At the DFT-PBE level, Mn₂Co₂N in Cmmm (+1.5% uniaxial strain along [100]) shows an a-axis lattice constant of 5.823 angstrom, a b of 6.446 angstrom, a unit cell dimension c of 2.802 angstrom, a crystallographic density D_x of 7.635 g/cc, a mean nearest-neighbour distance of 1.914 angstrom and a distance from nitrogen to the closest atom in its first coordination shell of 1.878 angstrom.
At the DFT-PBEsol level, Cr₂NbMoN₄ in P3m1 (+1% biaxial strain in the (0001) plane) shows an average DOS within approximately ±0.2 eV of the Fermi level of 0.508 states/eV per atom, a strain energy per atom of 3.898 meV atom⁻¹ and an average in-plane stress (tensile positive) of 6.910 GPa.
According to DFT-PBEsol, B20 RuSi (+2% biaxial strain in the (001) plane) has a strain energy per atom of 9.528 meV atom⁻¹ and an average in-plane stress (tensile positive) of 5.928 GPa.
At the DFT-PBE level, Hg₂SSe in P3m1 (remark: without LO-TO splitting) shows a highest optical phonon frequency at Γ of 227 cm⁻¹.
At the DFT-PBEsol level, Li4Fe3NiO8 in R-3m (remark: doubtful) shows an average DOS within approximately ±0.4 eV of the Fermi level of 0.646 states/eV per atom and an electron spin polarization in an energy window around E_F of -62.09 %.
At the MACE-MPA-0 (machine-learned potential) level, CdZnTe2 in R3m (-0.75% biaxial strain in the (0001) plane) shows a volume per atom of 32.9 Å³/atom.
At the DFT-r2SCAN level, NaSb₂ in Fd3̄m (on the lattice of NaBi2) shows a bulk modulus K of 22 GPa.
According to DFT-r2SCAN, AlYO₃ in P3m1 has an electron effective mass m* of 0.40 m0.
At the PBE+D2 level, a nanosheet of Ge₂PBr shows a calculated smallest valence-to-conduction band gap at the same k-point of 1.179 eV.
According to DFT-PBEsol, Ag₂CuSn in P3m1 (remark: doubtful) has a mean Fermi velocity ⟨v_F⟩ of 9.204 10⁵ m/s.
Measurements on GeO2 (P42/mnm) at ambient pressure find a volume of 9.21 Å³/atom (diffraction). According to DFT-PBEsol, tetragonal GeO₂ (at 2.5 GPa) has a volume per atom of 9.3 Å³/atom.
According to DFT-PBE, hcp Ru in P63/mmc (-2.4% biaxial strain in the (10-10) plane) (remark: without LO-TO splitting) has a highest optical phonon frequency at Γ of 293 cm⁻¹.
At the DFT-PBEsol level, YPtGa in P-62m shows an average DOS within approximately ±0.2 eV of the Fermi level of 0.675 states/eV per atom.
According to MACE-MPA-0 (machine-learned potential), GaAl2P3 in Cmc21 (Cmc21 order with 33% unlike pairs) has an energy difference ΔE with respect to the Cm ordered configuration of 0.662 meV atom⁻¹.
At the BLYP level, TiPdNi₂Si₈ in Cmmm shows an average DOS within approximately ±0.4 eV of the Fermi level of 0.426 states/eV per atom.
According to DFT (LDA), a nanosheet of SnSb₂Se₂Te₂ has an average two-dimensional elastic modulus E_2D of 79.04 N/m.
In experiments on BiSbO4 (C2/c) at ambient pressure, the volume is 12.86 Å³/atom (293 K, diffraction). According to PET-OMat-S (machine-learned potential), BiSbO₄ in I4₁/a (at 2.5 GPa) has a volume per atom of 13.7 Å³/atom.
When GaAs (F-43m) is measured, the highest zone-centre phonon is 269 cm⁻¹ (far-infrared ellipsometry). According to GFN1-xTB (tight binding), SC16 GaAs in Pa-3 (remark: without LO-TO splitting) has a highest optical phonon frequency at Γ of 230 cm⁻¹.
According to Stillinger-Weber (force field), Cd₃ZnSe₄ in P4̄3m (on the lattice of Cd3ZnS4) (remark: without LO-TO splitting) has a highest optical phonon frequency at Γ of 330 cm⁻¹.
According to PBE+D3(BJ), TiSn₂S₃Se₃ in P3m1 has a ΔE_f of -0.69 eV per atom.
According to DFT-PBEsol, Ga₂AlP₃ in P3m1 has a volume per atom of 20.2 Å³/atom.
At the MACE-MPA-0 (machine-learned potential) level, NiAs-type BaO in P63/mmc (-1% biaxial strain in the (0001) plane) shows a volume per atom of 21.3 Å³/atom.
According to DFT-PBEsol, ScIn₂AlN₄ in P3m1 (on the lattice of ScIn2GaN4) has a mean nearest-neighbour distance of 2.047 angstrom and a mean Al-site bond distance (CN = 4) of 2.012 angstrom.
According to DFT-PBEsol, AlTaRuCo5 in Pmm2 has an average DOS within approximately ±0.2 eV of the Fermi level of 1.319 states/eV per atom, an electron spin polarization in an energy window around E_F of -23.62 % and a highest spin magnetic moment among all atomic sites of 0.768 Bohr magnetons.